Computed values

Measurements on Li2O (Fm-3m) find a band gap of 8.0 eV (single crystal). At the HSE06+D3(BJ)-ATM level, Li2O (space group Fm-3m) shows a theoretical band gap of 6.57 eV.

At the r2SCAN level, the (11-20) surface of In2GaAl2As5 (space group R3m) (4.1 Å film) shows a theoretical band gap of 2.05 eV.

According to r2SCAN, the (0001) facet of ilmenite NiTiO₃ (9.2 Å slab) has a theoretical band gap of 1.61 eV.

When LiC6 (P6/mmm) is measured, the band gap is 0 eV (a metal, no gap). According to LDA, fully lithiated graphite (LiC₆) has a theoretical band gap of 0.00 eV.

In the lab, BN (P-6m2) shows an optical gap of 6.04 eV (deep-UV cryogenic micro-photoluminescence of the exciton). At the vdW-DF level, BN (space group P6̄m2) shows a theoretical band gap of 4.41 eV.

At the SCAN level, PtPdNi2SiGe3 (space group Pm) shows a theoretical band gap of 0.00 eV.

At the GW (G₀W₀@PBE) level, TiSnO₄ (space group P2₁/c) shows a theoretical band gap of 3.22 eV.

Measurements on bulk MgCd3 (DO_19, P63/mmc) find a band gap of 0 eV (a metal, no gap). At the r2SCAN level, the (0001) facet of D019 MgCd₃ (12.6 Å slab) shows a theoretical band gap of 0.00 eV.

At the PBE level, the (112̄0) facet of HfSiC₂ (space group R3m) (9.9 Å slab) shows a theoretical band gap of 0.78 eV.

At the r2SCAN level, the (112̄0) facet of layered alpha-LiAlO₂ (14.0 Å slab) shows a theoretical band gap of 4.28 eV.

According to HSE06@PBE, the (11-20) surface of CdZn2S2Se (space group P3m1) (3.9 Å film) has a theoretical band gap of 3.45 eV.

In experiments on bulk MgSe (zinc blende, F-43m), the band gap is 4.05 eV (300 K). According to HSE06@PBE, the (110) facet of zinc blende MgSe (6.3 Å slab) has a theoretical band gap of 3.54 eV.

According to PBEsol, Mg2AlIn (space group P2/m) has a theoretical band gap of 0.00 eV.

According to LDA, the (110) facet of ScGaAlN₃ (space group I4mm) (4.3 Å slab) has a theoretical band gap of 1.28 eV.

According to HSE06@PBE, Si₅GeN₈ (space group I4̄) has a theoretical band gap of 5.16 eV.

At the HSE06@PBE level, MgHgIn₄S₈ (space group F4̄3m) shows a theoretical band gap of 1.93 eV.

According to LDA, LaSi₂NbO₈ (space group I4̄m2) has a theoretical band gap of 2.39 eV.

In the lab, bulk SrZn2N2 (P-3m1) shows a band gap of 1.6 eV (powder). According to PBEsol, the (110) facet of SrZn₂N₂ (space group P2/m) (10.2 Å slab) (remark: doubtful: the gap is so narrow that the bands may be crossed or inverted) has a theoretical band gap of 0.02 eV.

When MoO3 (orthorhombic alpha-MoO3, Pnma) is measured, the band gap is 3.2 eV. According to PBEsol0, cubic MoO₃ has a theoretical band gap of 1.44 eV.

At the HSE06 level, monoclinic RbTaO₃ shows a theoretical band gap of 5.07 eV.

Experimentally, Si0.5Ge0.5 (alloy, amorphous) has an optical gap of 1.43 eV (film, hydrogenated a-Si,Ge:H, about 50 at.% Ge, magnetron sputtered, Tauc plot). According to r2SCAN, the (112̄0) facet of SiGe (space group P3m1) (7.9-Å-thick slab passivated with hydrogen) has a theoretical band gap of 1.46 eV.

According to HSE06, the (010) facet of TiPtSi (space group Pnma) (5.7 Å slab) has a theoretical band gap of 0.00 eV.

According to PBEsol, the (112̄0) facet of LiCdSn (space group P6₃/mmc) (9.6 Å slab) has a theoretical band gap of 0.00 eV.

At the WC level, the (001) facet of GaCl₂ (space group Pnna) (14.2 Å slab) shows a theoretical band gap of 3.66 eV.